Sc4Ga2O (No. 139) / Boltzmann equation in r2SCAN / off-diagonal fraction κOD/κL at 300 K (BTE, r2SCAN) 2.28 % / average relative linewidth ⟨Γ/ω⟩ at 300 K from the r2SCAN phonon Boltzmann equation 1.28 %
LuGaO3 (P63cm) / Boltzmann equation in r2SCAN / off-diagonal fraction κOD/κL at 300 K (BTE, r2SCAN) 4.06 % / max-to-min anisotropy ratio of the phonon thermal conductivity at 300 K from r²SCAN BTE calculations 1.20 / smallest principal value of the lattice thermal conductivity tensor at 300 K from the Boltzmann transport equation with r²SCAN 14.18 W/mK / average relative linewidth ⟨Γ/ω⟩ at 300 K from the r2SCAN phonon Boltzmann equation 1.86 % / directionally averaged lattice thermal conductivity κL at 300 K from the r2SCAN phonon BTE 15.13 W/mK / average lattice thermal conductivity at 300 K for a grain size of 20 nm (r2SCAN) 3.67 W/mK
Th2N2S (No. 164) / Boltzmann equation in r2SCAN+rVV10 / off-diagonal fraction κOD/κL at 300 K (BTE, r2SCAN) 0.29 % / max-to-min anisotropy ratio of the phonon thermal conductivity at 300 K from r²SCAN BTE calculations 1.85 / smallest principal value of the lattice thermal conductivity tensor at 300 K from the Boltzmann transport equation with r²SCAN 12.60 W/mK / average relative linewidth ⟨Γ/ω⟩ at 300 K from the r2SCAN phonon Boltzmann equation 0.68 % / directionally averaged lattice thermal conductivity κL at 300 K from the r2SCAN phonon BTE 19.74 W/mK
Mg3CdTe4 (P-4m2) / Boltzmann equation in r2SCAN+rVV10 / off-diagonal fraction κOD/κL at 300 K (BTE, r2SCAN) 1.00 % / max-to-min anisotropy ratio of the phonon thermal conductivity at 300 K from r²SCAN BTE calculations 1.37 / minimum over directions of the lattice thermal conductivity (LTC) at 300 K using r²SCAN with a dispersion correction 4.80 W/mK / average relative linewidth ⟨Γ/ω⟩ at 300 K from the r2SCAN phonon Boltzmann equation 1.10 % / directionally averaged lattice thermal conductivity κL at 300 K from the r2SCAN phonon BTE 6.01 W/mK
zinc-blende BePo (F-43m) / Boltzmann equation in r2SCAN / off-diagonal fraction κOD/κL at 300 K (BTE, r2SCAN) 0.00 % / max-to-min anisotropy ratio of the phonon thermal conductivity at 300 K from r²SCAN BTE calculations 1.00 / smallest principal value of the lattice thermal conductivity tensor at 300 K from the Boltzmann transport equation with r²SCAN 48.78 W/mK / average relative linewidth ⟨Γ/ω⟩ at 300 K from the r2SCAN phonon Boltzmann equation 0.60 % / avg. lattice thermal conductivity (LTC) at 300 K with the r2SCAN meta-GGA 48.8 W/mK
CdZn4S5 (P3m1) / Boltzmann equation in r2SCAN / off-diagonal fraction κOD/κL at 300 K (BTE, r2SCAN) 1.64 % / max-to-min anisotropy ratio of the phonon thermal conductivity at 300 K from r²SCAN BTE calculations 1.79 / κ_lat along the lowest-conductivity axis (T = 300 K, r²SCAN) 7.30 W/mK / average relative linewidth ⟨Γ/ω⟩ at 300 K from the r2SCAN phonon Boltzmann equation 1.84 % / directionally averaged lattice thermal conductivity κL at 300 K from the r2SCAN phonon BTE 11.16 W/mK
AgMgInSe3 (Cm) / Boltzmann equation in r2SCAN+rVV10 / off-diagonal fraction κOD/κL at 300 K (BTE, r2SCAN) 7.00 % / max-to-min anisotropy ratio of the phonon thermal conductivity at 300 K from r²SCAN BTE calculations 1.55 / smallest principal value of the lattice thermal conductivity tensor at 300 K from the Boltzmann transport equation with r²SCAN 0.98 W/mK / average relative linewidth ⟨Γ/ω⟩ at 300 K from the r2SCAN phonon Boltzmann equation 4.80 % / directionally averaged lattice thermal conductivity κL at 300 K from the r2SCAN phonon BTE 1.19 W/mK
Ca5Sb2Te2 (Cmce) / Boltzmann equation in r2SCAN / off-diagonal fraction κOD/κL at 300 K (BTE, r2SCAN) 20.91 % / max-to-min anisotropy ratio of the phonon thermal conductivity at 300 K from r²SCAN BTE calculations 1.20 / smallest principal value of the lattice thermal conductivity tensor at 300 K from the Boltzmann transport equation with r²SCAN 0.83 W/mK / average relative linewidth ⟨Γ/ω⟩ at 300 K from the r2SCAN phonon Boltzmann equation 3.41 % / directionally averaged lattice thermal conductivity κL at 300 K from the r2SCAN phonon BTE 0.94 W/mK / average lattice thermal conductivity at 300 K for a grain size of 20 nm (r2SCAN) 0.61 W/mK
BiSbO4 (No. 2) / Boltzmann equation in r2SCAN / off-diagonal fraction κOD/κL at 300 K (BTE, r2SCAN) 17.58 % / max-to-min anisotropy ratio of the phonon thermal conductivity at 300 K from r²SCAN BTE calculations 1.34 / κ_lat along the lowest-conductivity axis (T = 300 K, r²SCAN) 2.27 W/mK / average relative linewidth ⟨Γ/ω⟩ at 300 K from the r2SCAN phonon Boltzmann equation 2.73 % / directionally averaged lattice thermal conductivity κL at 300 K from the r2SCAN phonon BTE 2.70 W/mK
BeSiP2 (No. 122) / Boltzmann equation in r2SCAN / off-diagonal fraction κOD/κL at 300 K (BTE, r2SCAN) 0.40 % / max-to-min anisotropy ratio of the phonon thermal conductivity at 300 K from r²SCAN BTE calculations 1.06 / smallest principal value of the lattice thermal conductivity tensor at 300 K from the Boltzmann transport equation with r²SCAN 124.00 W/mK / average relative linewidth ⟨Γ/ω⟩ at 300 K from the r2SCAN phonon Boltzmann equation 0.24 % / directionally averaged lattice thermal conductivity κL at 300 K from the r2SCAN phonon BTE 126.34 W/mK
kesterite Cu2ZnGeS4 / Boltzmann equation in r2SCAN / off-diagonal fraction κOD/κL at 300 K (BTE, r2SCAN) 1.72 % / max-to-min anisotropy ratio of the phonon thermal conductivity at 300 K from r²SCAN BTE calculations 1.02 / smallest principal value of the lattice thermal conductivity tensor at 300 K from the Boltzmann transport equation with r²SCAN 8.15 W/mK / average relative linewidth ⟨Γ/ω⟩ at 300 K from the r2SCAN phonon Boltzmann equation 2.90 % / directionally averaged lattice thermal conductivity κL at 300 K from the r2SCAN phonon BTE 8.24 W/mK
KBO2 (No. 167) / Boltzmann equation in r2SCAN / off-diagonal fraction κOD/κL at 300 K (BTE, r2SCAN) 33.23 % / max-to-min anisotropy ratio of the phonon thermal conductivity at 300 K from r²SCAN BTE calculations 1.36 / smallest principal value of the lattice thermal conductivity tensor at 300 K from the Boltzmann transport equation with r²SCAN 0.83 W/mK / average relative linewidth ⟨Γ/ω⟩ at 300 K from the r2SCAN phonon Boltzmann equation 4.74 % / avg. lattice thermal conductivity (LTC) at 300 K with the r2SCAN meta-GGA 1.03 W/mK
MgBe2Te3 (No. 9) / Boltzmann equation in r2SCAN+rVV10 / off-diagonal fraction κOD/κL at 300 K (BTE, r2SCAN) 0.73 % / max-to-min anisotropy ratio of the phonon thermal conductivity at 300 K from r²SCAN BTE calculations 1.09 / smallest principal value of the lattice thermal conductivity tensor at 300 K from the Boltzmann transport equation with r²SCAN 14.66 W/mK / average relative linewidth ⟨Γ/ω⟩ at 300 K from the r2SCAN phonon Boltzmann equation 0.53 % / directionally averaged lattice thermal conductivity κL at 300 K from the r2SCAN phonon BTE 15.43 W/mK / average κ_lat (r2SCAN+vdW, 300 K, grain size 20 nm) 3.04 W/mK
ZrMo2O8 (C2/m) / Boltzmann equation in r2SCAN+rVV10 / off-diagonal fraction κOD/κL at 300 K (BTE, r2SCAN) 22.00 % / ratio of the largest to the smallest principal lattice thermal conductivity at 300 K in r2SCAN with van der Waals interactions 1.75 / smallest principal value of the lattice thermal conductivity tensor at 300 K from the Boltzmann transport equation with r²SCAN 1.46 W/mK / mean fractional phonon linewidth ⟨Γ/ω⟩ at T = 300 K from vdW-corrected r²SCAN 5.0 % / directionally averaged lattice thermal conductivity κL at 300 K from the r2SCAN phonon BTE 2.00 W/mK
CsNa2AsO4 (No. 121) / Boltzmann equation in r2SCAN / off-diagonal fraction κOD/κL at 300 K (BTE, r2SCAN) 15.39 % / lattice thermal conductivity anisotropy κ_max/κ_min at 300 K (r2SCAN) 1.24 / κ_lat along the lowest-conductivity axis (T = 300 K, r²SCAN) 1.32 W/mK / mean relative phonon linewidth at 300 K (r2SCAN) 4.8 % / directionally averaged lattice thermal conductivity κL at 300 K from the r2SCAN phonon BTE 1.53 W/mK
Ti3Sn7O20 (No. 65) / Boltzmann equation in r2SCAN / off-diagonal fraction κOD/κL at 300 K (BTE, r2SCAN) 5.13 % / max-to-min anisotropy ratio of the phonon thermal conductivity at 300 K from r²SCAN BTE calculations 1.28 / smallest principal value of the lattice thermal conductivity tensor at 300 K from the Boltzmann transport equation with r²SCAN 14.60 W/mK / average relative linewidth ⟨Γ/ω⟩ at 300 K from the r2SCAN phonon Boltzmann equation 1.45 % / avg. lattice thermal conductivity (LTC) at 300 K with the r2SCAN meta-GGA 16.3 W/mK
Cu2ZnSiSe4 (No. 31) / Boltzmann equation in r2SCAN / off-diagonal fraction κOD/κL at 300 K (BTE, r2SCAN) 2.84 % / max-to-min anisotropy ratio of the phonon thermal conductivity at 300 K from r²SCAN BTE calculations 1.27 / smallest principal value of the lattice thermal conductivity tensor at 300 K from the Boltzmann transport equation with r²SCAN 4.31 W/mK / average relative linewidth ⟨Γ/ω⟩ at 300 K from the r2SCAN phonon Boltzmann equation 2.15 % / avg. lattice thermal conductivity (LTC) at 300 K with the r2SCAN meta-GGA 4.9 W/mK
fluorite CaF2 / Boltzmann equation in r2SCAN / off-diagonal fraction κOD/κL at 300 K (BTE, r2SCAN) 5.00 % / max-to-min anisotropy ratio of the phonon thermal conductivity at 300 K from r²SCAN BTE calculations 1.00 / smallest principal value of the lattice thermal conductivity tensor at 300 K from the Boltzmann transport equation with r²SCAN 10.93 W/mK / average relative linewidth ⟨Γ/ω⟩ at 300 K from the r2SCAN phonon Boltzmann equation 2.60 % / directionally averaged lattice thermal conductivity κL at 300 K from the r2SCAN phonon BTE 10.93 W/mK / average lattice thermal conductivity at 300 K for a grain size of 20 nm (r2SCAN) 6.5 W/mK [observed: thermal conductivity = 10 W/(m K) (fluorite, 273 K)]
Pb2Tm6MnS14 (No. 143) / Boltzmann equation in r2SCAN / off-diagonal fraction κOD/κL at 300 K (BTE, r2SCAN) 29.67 % / mean relative phonon linewidth at 300 K (r2SCAN) 3.2 %
cubic BaSnO3 / Boltzmann equation in r2SCAN / off-diagonal fraction κOD/κL at 300 K (BTE, r2SCAN) 3.55 % / max-to-min anisotropy ratio of the phonon thermal conductivity at 300 K from r²SCAN BTE calculations 1.00 / κ_lat along the lowest-conductivity axis (T = 300 K, r²SCAN) 8.42 W/mK / average relative linewidth ⟨Γ/ω⟩ at 300 K from the r2SCAN phonon Boltzmann equation 2.28 % / directionally averaged lattice thermal conductivity κL at 300 K from the r2SCAN phonon BTE 8.42 W/mK [observed: thermal conductivity = 13.2 W/(m K) (single crystal, 300 K, 3-omega)]
YIn(BO3)2 (No. 148) / Boltzmann equation in r2SCAN / off-diagonal fraction κOD/κL at 300 K (BTE, r2SCAN) 2.85 % / max-to-min anisotropy ratio of the phonon thermal conductivity at 300 K from r²SCAN BTE calculations 1.18 / smallest principal value of the lattice thermal conductivity tensor at 300 K from the Boltzmann transport equation with r²SCAN 9.34 W/mK / average relative linewidth ⟨Γ/ω⟩ at 300 K from the r2SCAN phonon Boltzmann equation 1.48 % / directionally averaged lattice thermal conductivity κL at 300 K from the r2SCAN phonon BTE 10.46 W/mK / average lattice thermal conductivity at 300 K for a grain size of 20 nm (r2SCAN) 4.18 W/mK
Ti8O13 (R-3) / Boltzmann equation in r2SCAN / off-diagonal fraction κOD/κL at 300 K (BTE, r2SCAN) 26.81 % / max-to-min anisotropy ratio of the phonon thermal conductivity at 300 K from r²SCAN BTE calculations 1.13 / smallest principal value of the lattice thermal conductivity tensor at 300 K from the Boltzmann transport equation with r²SCAN 2.48 W/mK / average relative linewidth ⟨Γ/ω⟩ at 300 K from the r2SCAN phonon Boltzmann equation 4.46 % / directionally averaged lattice thermal conductivity κL at 300 K from the r2SCAN phonon BTE 2.59 W/mK
chalcostibite CuSbS2 / Boltzmann equation in r2SCAN+rVV10 / off-diagonal fraction κOD/κL at 300 K (BTE, r2SCAN) 3.74 % / max-to-min anisotropy ratio of the phonon thermal conductivity at 300 K from r²SCAN BTE calculations 2.30 / smallest principal value of the lattice thermal conductivity tensor at 300 K from the Boltzmann transport equation with r²SCAN 2.05 W/mK / average relative linewidth ⟨Γ/ω⟩ at 300 K from the r2SCAN phonon Boltzmann equation 3.48 % / directionally averaged lattice thermal conductivity κL at 300 K from the r2SCAN phonon BTE 3.41 W/mK [observed: thermal conductivity = 1.5 W/(m K) (300 K)]
FeB2 (No. 62) / Boltzmann equation in r2SCAN / off-diagonal fraction κOD/κL at 300 K (BTE, r2SCAN) 0.40 % / lattice thermal conductivity anisotropy κ_max/κ_min at 300 K (r2SCAN) 1.13 / κ_lat along the lowest-conductivity axis (T = 300 K, r²SCAN) 50.58 W/mK / mean relative phonon linewidth at 300 K (r2SCAN) 0.4 % / directionally averaged lattice thermal conductivity κL at 300 K from the r2SCAN phonon BTE 53.07 W/mK
Mn4RhS8 (No. 12) / Boltzmann equation in r2SCAN / off-diagonal fraction κOD/κL at 300 K (BTE, r2SCAN) 3.84 % / average relative linewidth ⟨Γ/ω⟩ at 300 K from the r2SCAN phonon Boltzmann equation 1.24 %
ZnBe2Te3 (No. 9) / Boltzmann equation in r2SCAN / off-diagonal fraction κOD/κL at 300 K (BTE, r2SCAN) 0.59 % / max-to-min anisotropy ratio of the phonon thermal conductivity at 300 K from r²SCAN BTE calculations 1.16 / smallest principal value of the lattice thermal conductivity tensor at 300 K from the Boltzmann transport equation with r²SCAN 16.04 W/mK / average relative linewidth ⟨Γ/ω⟩ at 300 K from the r2SCAN phonon Boltzmann equation 0.53 % / avg. lattice thermal conductivity (LTC) at 300 K with the r2SCAN meta-GGA 17.4 W/mK
ZnSiAsP (No. 24) / Boltzmann equation in r2SCAN / off-diagonal fraction κOD/κL at 300 K (BTE, r2SCAN) 0.41 % / max-to-min anisotropy ratio of the phonon thermal conductivity at 300 K from r²SCAN BTE calculations 1.08 / smallest principal value of the lattice thermal conductivity tensor at 300 K from the Boltzmann transport equation with r²SCAN 19.06 W/mK / average relative linewidth ⟨Γ/ω⟩ at 300 K from the r2SCAN phonon Boltzmann equation 0.71 % / avg. lattice thermal conductivity (LTC) at 300 K with the r2SCAN meta-GGA 19.93 W/mK
Al2S3 (No. 167) / Boltzmann equation in r2SCAN / off-diagonal fraction κOD/κL at 300 K (BTE, r2SCAN) 4.64 % / lattice thermal conductivity anisotropy κ_max/κ_min at 300 K (r2SCAN) 1.36 / κ_lat along the lowest-conductivity axis (T = 300 K, r²SCAN) 9.37 W/mK / mean relative phonon linewidth at 300 K (r2SCAN) 1.2 % / directionally averaged lattice thermal conductivity κL at 300 K from the r2SCAN phonon BTE 10.51 W/mK
LaHBr2 (No. 194) / Boltzmann equation in r2SCAN+rVV10 / off-diagonal fraction κOD/κL at 300 K (BTE, r2SCAN) 0.69 % / max-to-min anisotropy ratio of the phonon thermal conductivity at 300 K from r²SCAN BTE calculations 7.29 / smallest principal value of the lattice thermal conductivity tensor at 300 K from the Boltzmann transport equation with r²SCAN 1.22 W/mK / average relative linewidth ⟨Γ/ω⟩ at 300 K from the r2SCAN phonon Boltzmann equation 0.98 % / directionally averaged lattice thermal conductivity κL at 300 K from the r2SCAN phonon BTE 6.34 W/mK
Cu2ZnGeTe2S2 (No. 5) / Boltzmann equation in r2SCAN / off-diagonal fraction κOD/κL at 300 K (BTE, r2SCAN) 1.30 % / max-to-min anisotropy ratio of the phonon thermal conductivity at 300 K from r²SCAN BTE calculations 1.06 / smallest principal value of the lattice thermal conductivity tensor at 300 K from the Boltzmann transport equation with r²SCAN 6.17 W/mK / average relative linewidth ⟨Γ/ω⟩ at 300 K from the r2SCAN phonon Boltzmann equation 2.10 % / directionally averaged lattice thermal conductivity κL at 300 K from the r2SCAN phonon BTE 6.37 W/mK
ZnIn2SnO6 (No. 146) / Boltzmann equation in r2SCAN / off-diagonal fraction κOD/κL at 300 K (BTE, r2SCAN) 4.30 % / lattice thermal conductivity anisotropy κ_max/κ_min at 300 K (r2SCAN) 1.05 / κ_lat along the lowest-conductivity axis (T = 300 K, r²SCAN) 6.75 W/mK / mean relative phonon linewidth at 300 K (r2SCAN) 2.1 % / directionally averaged lattice thermal conductivity κL at 300 K from the r2SCAN phonon BTE 6.96 W/mK
La3InO6 (Cmc21) / Boltzmann equation in r2SCAN / off-diagonal fraction κOD/κL at 300 K (BTE, r2SCAN) 12.19 % / max-to-min anisotropy ratio of the phonon thermal conductivity at 300 K from r²SCAN BTE calculations 1.47 / smallest principal value of the lattice thermal conductivity tensor at 300 K from the Boltzmann transport equation with r²SCAN 2.63 W/mK / average relative linewidth ⟨Γ/ω⟩ at 300 K from the r2SCAN phonon Boltzmann equation 2.72 % / directionally averaged lattice thermal conductivity κL at 300 K from the r2SCAN phonon BTE 3.16 W/mK